DFT results

Calculations on a neutral O vacancy (next to 2 Si) in GeSiN2O (Cm) (30-atom cell, from the pure elements) with RPBE (remark: doubtful: it includes the strain energy of another functional's geometry) yield an E_form of 5.0 eV. With DFT (PBEsol), we obtain for AlBP2 (Pmc21) a formation energy of -0.3 eV per atom. With DFT (LDA), we obtain for the point defect Ga_Pb in N4 Pb1 Si2 (I-42d, #122) (1 out of 4) (remark: doubtful: the moment doesn't fit the electron count, so bands are partly filled on this k-mesh) a M_tot per cell of 0.857 μB and a largest single-site spin moment (m_max) of 0.057 μB. Calculations on Mg1 N2 Ta1 (P4/mmm, #123) with DFT (PBEsol) yield a density of electronic states g(E) within roughly 0.2 eV on either side of the Fermi level of 0.175 states/eV per atom and an average vF of 9.538 10⁵ m/s. Calculations on a nanosheet of Hf1 S1 Se1 (C2/m, #12) (layer count 3) with PBE+D3(BJ) yield a cleaving energy of 0.4 J m⁻². With SCAN, we obtain for wurtzite AlSb (10-10) (P63mc, #186) (11.3 Å slab) an electron affinity of 3.8 eV. Experiment gives AlSb (F-43m) an electron affinity of 3.64 eV. With DFT (LDA), we obtain for the (110) surface of Ti2MoAl (Fm-3m) (8.9 Å film) a workfunction of 4.7 eV. With DFT (r2SCAN), we obtain for Cd1 O2 Zn1 (11-20) (P3m1, #156) (10.1 Å slab) an electron affinity of 4.8 eV. With optB88-vdW, we obtain for a nanosheet of C3 Pb1 Si3 Sn1 (R3m, #160) (layer count 2) a cleaving energy of 0.5 J m⁻². With DFT (PBE), we obtain for the (11-20) surface of HgZnTe2 (R3m) (6.7 Å film) (remark: doubtful: it includes the strain energy of another functional's geometry) a surface energy σ of 0.2 J m⁻². With hybrid DFT (HSE06), we obtain for a sheet of Sb2Te3 (R-3m) (2 layers) an electron affinity of 4.2 eV. With EAM (force field), we obtain for the (001) surface of MgAl (P2/m) (15.1 Å film) a surface energy σ of 0.6 J m⁻². Calculations on O4 Ru1 Zr1 (Cmmm, #65) with HSEsol yield a computed widest band gap in the vicinity of the Fermi level of 1.725 eV, a computed energy separation between the highest filled and lowest empty states of 1.725 eV and a largest single-site spin moment (m_max) of 1.214 μB. With DFT (PBEsol), we obtain for a thin (110)-oriented layer of Mg1 Te1 (~12 Å thick, outermost Te replaced by Se) an average nearest-neighbor distance ⟨dNN⟩ of 2.732 Å, a vertical distance between the top and bottom atoms of 10.39 Å and a nearest-neighbour separation between a substitutional atom and the host film of 2.616 Å. Calculations on the point defect Ag_Zn in Cd2 Te3 Zn1 (Cm, #8) (1 out of 5) with r2SCAN+rVV10 yield a computed widest band gap in the vicinity of the Fermi level of 1.248 eV and a computed energy separation between the highest filled and lowest empty states of 0.000 eV. Calculations on C1 Ca1 F1 K1 O3 (11-20) (P-6m2, #187) (7.6 Å slab) with DFT (PBEsol) yield a surface energy σ of 0.5 J m⁻². With r2SCAN+D4, we obtain for the point defect Se_Te in cinnabar HgTe (1 out of 12) a computed widest band gap in the vicinity of the Fermi level of 1.032 eV and a computed energy separation between the highest filled and lowest empty states of 1.032 eV. Measurements on undoped HgTe (zincblende, F-43m) find a band gap of 0.0 eV (298 K, zero-gap, direct). Calculations on MoAlB MAB phase with DFT (LDA) (remark: doubtful: it includes the strain energy of another functional's geometry) yield a formation energy of -0.5 eV per atom. Experimentally, MoAlB (Cmcm) has a formation enthalpy of -0.456 eV/atom (layered orthorhombic MoAlB, ceramic, 298 K, thermal analysis and calorimetry with literature data for MoB and Al). With PBE+D3(BJ), we obtain for Pd1 S5 Se1 Ta2 (Cm, #8) a mean atomic volume of 19 A^3/atom. With GW (G0W0 from PBE), we obtain for c-Si a computed energy gap of 1.1 eV. In experiments on it, the band gap is 1.1 eV (diamond structure, 0 K). Calculations on the point defect Sb_Te in a sheet of In1 Te1 (1 out of 18) with DFT (r2SCAN) yield a M_tot per cell of 1 μB and a largest single-site spin moment (m_max) of 0.208 μB. With AM05, we obtain for Li1 N2 Na1 O6 (R-3, #148) an average electron effective mass of 3.06 m0. With DFT (LDA), we obtain for Ag1 Al1 (R-3m, #166) a density of electronic states g(E) within roughly 0.2 eV on either side of the Fermi level of 0.299 states/eV per atom. Calculations on Ge1 O7 Si1 Y2 (Cm, #8) with DFT (PBEsol) yield a harmonic mean of the directional hole effective masses of 2.869 m0, a Hill shear modulus of 51.80 GPa, a modulus of elasticity (Hill average) of 137.6 GPa, a Γ-point frequency of the computational cell's topmost phonon branch of 1010 cm^-1, a Poisson's ratio from the Hill-averaged bulk and shear moduli of 0.328 and a longitudinal sound speed in the polycrystalline material of 6.806 km s⁻¹. Calculations on In substituting for Cd in Cd2Sn2AsP3 (C2) (1 in 8) with DFT (PBE) (remark: doubtful) yield a substitutional energy of 0.3 eV. With PET-OMat-S (machine-learned potential), we obtain for Ca1 Mn2 P2 (11-20) (P-3m1, #164) (3.7 Å slab) a surface energy σ of 1.1 J m⁻². With DFT (r2SCAN), we obtain for hexagonal MgB2 (11-20) (7.7 Å slab) (remark: doubtful: it includes the strain energy of another functional's geometry) a surface energy σ of 2.6 J m⁻². Calculations on Ga2 In1 O6 Sc1 (P-3m1, #164) with hybrid DFT (HSE06) yield a computed widest band gap in the vicinity of the Fermi level of 3.846 eV and a computed energy separation between the highest filled and lowest empty states of 3.846 eV. Calculations on Al1 In2 N1 Sb2 (I-4m2, #119) with DFT (PBEsol) yield a mean atomic volume of 25 A^3/atom. Calculations on a nanosheet of Al2 S1 Se1 (P63mc, #186) (1 ML) with PBEsol+D3(BJ) yield a computed energy gap of 2.0 eV. With r2SCAN+D4, we obtain for the point defect O_N (site 2 of 6) in Al1 Ga3 In2 N6 (P3m1, #156) (1 out of 18) a computed widest band gap in the vicinity of the Fermi level of 0.642 eV and a computed energy separation between the highest filled and lowest empty states of 0.000 eV. With MACE-MPA-0 (machine-learned potential), we obtain for Ge1 Si1 W1 (I4mm, #107) (remark: without LO-TO splitting) an ω_max(Γ) of 302 cm^-1.